Computed values

At the optB88-vdW level, CaAuAgGe₂ (I-4m2, No. 119) shows a density of states within about 0.2 eV of the Fermi level of 0.296 states/eV per atom.
At the LDA level, SnS₂ (tin disulfide) (Fd-3m, No. 227) shows a volume of 22.5 Å³/atom.
At the PET-MAD-S 1.6 (machine-learned potential) level, Hg₂Be₃S₂Te₃ (Imm2, No. 44) shows a volume of 23.6 Å³/atom.
At the r²SCAN level, KAg2YCl6 (R-3) shows a lowest optical phonon at the zone centre (negative if imaginary) of 34.13 cm⁻¹, a mean electronic relative permittivity of 2.751, a long-wavelength refractive index (mean over directions) of 1.659 and a birefringence (extraordinary less ordinary index) of -0.168.
According to r²SCAN+SOC, CaIn2SnO6 (R3) has a volume of 13.0 Å³/atom.
As measured, unstrained CsNO3 (P31) has a static permittivity of 9.4 (in the basal plane, 298 K, at 0.5 MHz). At the PBEsol level, CsNO₃ (cesium nitrate) (Pmmn, No. 59) ((100) biaxial strain, ε = -1%) shows a static dielectric constant of 6.8.
According to LDA, LiCaSeCl (R3m) has a computed band gap of 2.78 eV.
At the PBEsol level, BaSrCd₂F₈ (Cm, No. 8) shows a volume of 16.4 Å³/atom.
At the PBEsol level, Mg₃ZrCu₄ (Im-3m, No. 229) shows a computed band gap of 0.00 eV.
As measured, unstrained InS (Pnnm) has a highest zone-centre phonon of 317.6 cm⁻¹ (single crystal, 300 K, Raman scattering). According to PET-OMAD-S+D3(BJ) (machine-learned potential), InS (R-3m) (-1% biaxial strain in the (0001) plane) (remark: without LO-TO splitting) has a highest zone-center phonon of 313 cm-1.
In the lab, Y2O3 (Ia-3) at ambient pressure shows a volume of 14.91 Å³/atom (diffraction). At the r²SCAN level, Y₂O₃ (yttrium oxide) (Pbcn, No. 60) (20 GPa) shows a volume of 12.7 Å³/atom.
According to SevenNet-l3i5 (machine-learned potential), Ni₅Sn (Cmmm, No. 65) has a shear modulus (Hill average) of 59.59 GPa, a Young's modulus (Hill average) of 159.6 GPa, a Poisson's ratio (Hill average) of 0.339, a longitudinal speed of sound in a polycrystal of 5.126 km/s, a transverse speed of sound in a polycrystal of 2.528 km/s and an elastic Debye temperature of 366.7 K.
At the r²SCAN level, Pb3SSe2 (C2/m) shows a volume of 28.5 Å³/atom.
At the LDA+SOC level, Sr₂SeF₂ (I4/mmm, No. 139) shows a computed smallest direct gap of 2.753 eV.
According to r²SCAN, Tl₂BaSn₂Te₄ (C2/m, No. 12) has a hole mass (harmonic mean over directions) of 0.208 m_e.
According to LDA, ScCu2Si2 (Fmmm) has a computed band gap of 0.00 eV.
At the r²SCAN level, AuGaO₂ (P6₃/mmc, No. 194) shows a computed smallest direct gap of 2.097 eV.
Measurements on CdSiP2 (I-42d) at ambient pressure find a = 5.678 Å. Measurements on CdSiP2 (chalcopyrite, I-42d) at ambient pressure find a density of 4 g/cm³. At the r²SCAN level, CdSiP2 (I-42d) (at 0.5 GPa) shows a lattice constant a of 5.683 Å, a lattice constant c of 10.45 Å, a density of 3.985 g/cm³, a mean distance to the nearest neighbour of 2.327 Å, a shortest distance from Si to its first shell of neighbours of 2.249 Å and a longest distance from Si to its first shell of neighbours of 2.249 Å.
At the PET-OMat-S (machine-learned potential) level, TaCuCo₄ (F-43m, No. 216) shows a longitudinal speed of sound in a polycrystal of 5.163 km/s, a transverse speed of sound in a polycrystal of 2.661 km/s and an elastic Debye temperature of 387.6 K.
According to r²SCAN, YNiGa (P6₃/mmc, No. 194) has an elastic constant C44 of 47.72 GPa, a Poisson's ratio (Hill average) of 0.343, a longitudinal speed of sound in a polycrystal of 4.614 km/s, a transverse speed of sound in a polycrystal of 2.258 km/s and an elastic Debye temperature of 285.8 K.
According to SG4, Ag₂S₃Mo₃O₁₆ (C2, No. 5) has a computed band gap of 2.04 eV.
According to N12, NaBaSeF (P4/nmm, No. 129) (remark: doubtful) has a hole mass (harmonic mean over directions) of 0.946 m_e.
At the PBEsol+DMFT level, RhIn2 (P4/mmm) shows a largest lasting moment of a d shell in the paramagnet of 0.052 μB, a largest instantaneous moment of a d shell of 1.135 μB and a mass enhancement of the quasiparticles of 1.061.
According to N12, Pb₂CdS₂Se (P3m1, No. 156) has a volume of 24.8 Å³/atom.
At the HSE06 level, Ca3GeF2 (Cmcm) shows an elastic Debye temperature of 357.1 K.
According to PBEsol, Ti₆AuTe₂ (P-62m, No. 189) has a resistivity at 300 K of 62.2 μΩ cm.
At the r²SCAN level, KNa2P (Pmmn) shows a formation energy of -0.41 eV/atom.
At the HISS level, BaNi₂Si₂O₇ (I4/mmm, No. 139) (remark: not the ground state) shows a largest spin moment on one atom of 1.741 μB.
According to PBEsol+SOC, NbRuIrCo (Pmmm) (+0.8% biaxial strain in the (001) plane) has a density of states within about 0.2 eV of the Fermi level of 0.864 states/eV per atom and a mean Fermi velocity of 3.947 10⁵ m/s.
According to rVV10, W₂TiMoSe₈ (Pmm2, No. 25) has a lowest optical phonon at the zone centre (negative if imaginary) of 20.53 cm⁻¹.
According to PET-OMAD-S (machine-learned potential), BeMg₃S₂Se₂ (R3m, No. 160) has a shear modulus (Hill average) of 18.87 GPa, a Young's modulus (Hill average) of 50.91 GPa, an elastic constant C11 of 85.00 GPa, an elastic constant C12 of 40.54 GPa, an elastic constant C13 of 36.52 GPa and an elastic constant C33 of 110.2 GPa.
At the r²SCAN level, Cd₂Ag₃ (Immm, No. 71) (uniaxial [001] strain of -3%) shows a lowest optical phonon at the zone centre (negative if imaginary) of 44.43 cm⁻¹.